At the r2SCAN level, orthorhombic intermetallic Fe$_{6}$Co$_{5}$Ni (Immm, no. 71) shows a volume of 11.4 Å³/atom.
At the r2SCAN level, rhombohedral intermetallic Pt$_{3}$Cu$_{2}$ (R$\bar{3}$m, no. 166) (at 20 GPa) shows a volume of 13.0 Å³/atom.
According to SevenNet-0 (machine-learned potential), orthorhombic Sc$_{4}$TeS$_{2}$ (Cmcm, no. 63) has a volume of 20.4 Å³/atom.
At the LDA level, orthorhombic zirconium iron osmium boride ZrFeOs$_{2}$B$_{2}$ (Cmmm, no. 65) (spins parallel) shows a volume of 11.8 Å³/atom.
According to PET-OMAD-S (machine-learned potential), tetragonal intermetallic LiTiPtGa (P4/nmm, no. 129) has a volume of 14.7 Å³/atom.
At the LDA level, tetragonal hafnium tantalum tungsten germanide HfTaW$_{2}$Ge$_{2}$ (P4mm, no. 99) shows a volume of 16.3 Å³/atom.
At the HSE06 level, Ag8Ni (I4/mmm) shows a volume of 16.9 Å³/atom.
At the GFN1-xTB (tight binding) level, tetragonal B$_{4}$P$_{3}$Bi (I$\bar{4}$2m, no. 121) shows a volume of 13.6 Å³/atom.
According to r2SCAN, ZrIr2Si3 (I4/mmm) has a volume of 16.1 Å³/atom.
According to PBEsol, trigonal barium strontium scandium oxide BaSrSc$_{4}$O$_{8}$ (P$\bar{3}$1m, no. 162) has a volume of 16.4 Å³/atom.
According to GFN1-xTB (tight binding), orthorhombic Al$_{4}$GaSbAs$_{4}$ (Imm2, no. 44) has a volume of 22.9 Å³/atom.
At the PET-OMAD-S (machine-learned potential) level, monoclinic intermetallic Sr$_{4}$Mg$_{4}$SnPb$_{3}$ (Pm, no. 6) shows a volume of 29.5 Å³/atom.
At the WC level, KBiSTe (R3m) shows a volume of 31.1 Å³/atom.
At the PBEsol level, tetragonal intermetallic Pt$_{5}$Ni$_{2}$ (I4/mmm, no. 139) (+0.5% uniaxial strain along [110]) shows a volume of 13.8 Å³/atom.
According to PBEsol, orthorhombic AlIn$_{4}$P$_{3}$Sb$_{2}$ (Imm2, no. 44) has a volume of 27.7 Å³/atom.
According to SevenNet-0 (machine-learned potential), cubic intermetallic TiCo$_{7}$ (Fm$\bar{3}$m, no. 225) (-2.25% biaxial strain in the (001) plane) has a volume of 11.1 Å³/atom.
According to HSE06, BaCrO4 (I41/a) has a volume of 15.7 Å³/atom. Experimentally, BaCrO4 (Pnma) has a volume of 15.38 Å³/atom (diffraction).
According to MACE-MPA-0 (machine-learned potential), trigonal intermetallic Rh$_{5}$Co (P$\bar{3}$m1, no. 164) (-0.5% biaxial strain in the (0001) plane) has a volume of 13.7 Å³/atom.
According to PET-OMat-S (machine-learned potential), tetragonal intermetallic CoPt$_{6}$Sn (P4/mmm, no. 123) (-1% biaxial strain in the (001) plane) has a volume of 15.6 Å³/atom.
At the r²SCAN+rVV10 level, Co5WSi4 (P4/mmm) shows a volume of 10.9 Å³/atom.
At the r²SCAN+D3(BJ) level, trigonal indium gallium selenide In$_{3}$GaSe$_{4}$ (P3m1, no. 156) shows a volume of 28.3 Å³/atom.
According to HSE06, HfTe3Se (Ama2) has a volume of 30.0 Å³/atom.
According to HSE06, triclinic SrSbVO$_{5}$ (P$\bar{1}$, no. 2) (-1% biaxial strain in the (100) plane) has a volume of 16.0 Å³/atom.
According to HSE06, rhombohedral CsBrF$_{6}$ (R$\bar{3}$m, no. 166) has a volume of 19.9 Å³/atom. Experimentally, CsBrF6 (R-3) has a volume of 17.48 Å³/atom (diffraction).